Simulation summary

We ran WC on the (001) facet of rock-salt TaC (d_slab = 6.7 Å) and found that its E_vac − E_F is 3.61 eV. In the lab, it shows a work function of 4.3 eV ((001) face, experiment quoted from Aizawa).